compound  space group  system  observed  method  calculated band gap [eV]
Ga<sub>2</sub>NP  P3m1  biaxially strained by +2.4% in the (10-10) plane  -  OFR2  0.00
BaAg<sub>4</sub>La  F-43m  -  -  BEEF-vdW  0.00
MnCo2Pt  P4/mmm  -  -  HSE  0.00
Ga2BiAs  R3m  -  -  HSE  0.00
Ba<sub>2</sub>BiNbO<sub>6</sub>  C2/m  -  Ba2BiNbO6 (double perovskite, R-3): band gap = 2.8 eV (film, 300 K, UV-vis-NIR absorption)  QSGW  3.80
YScO<sub>3</sub>  R3c  -  YScO3 (phase not stated): band gap = 5.8 eV (film, co-sputtered on Ge)  GW (G₀W₀@r2SCAN)  6.59
Cs2MoOF5  I4mm  -  -  DFT-LDA  0.94
Mo<sub>2</sub>Ge<sub>3</sub>  I4/mmm  -  -  r2SCAN+SOC  0.00
CdSn<sub>2</sub>I<sub>6</sub>  C2/m  uniaxial strain ∥ [100]: -0.5%  -  HSE  2.19
AgPbBr<sub>3</sub>  Pm  biaxially strained by +2.4% in the (001) plane  -  PBEsol+D3(BJ)  2.14
AgTlGeF<sub>6</sub>  P312  biaxially strained by -1.5% in the (0001) plane  -  DD-r2SCANH  7.73
Hg<sub>6</sub>S<sub>5</sub>Te  P3m1  -  -  LC-ωPBE  3.72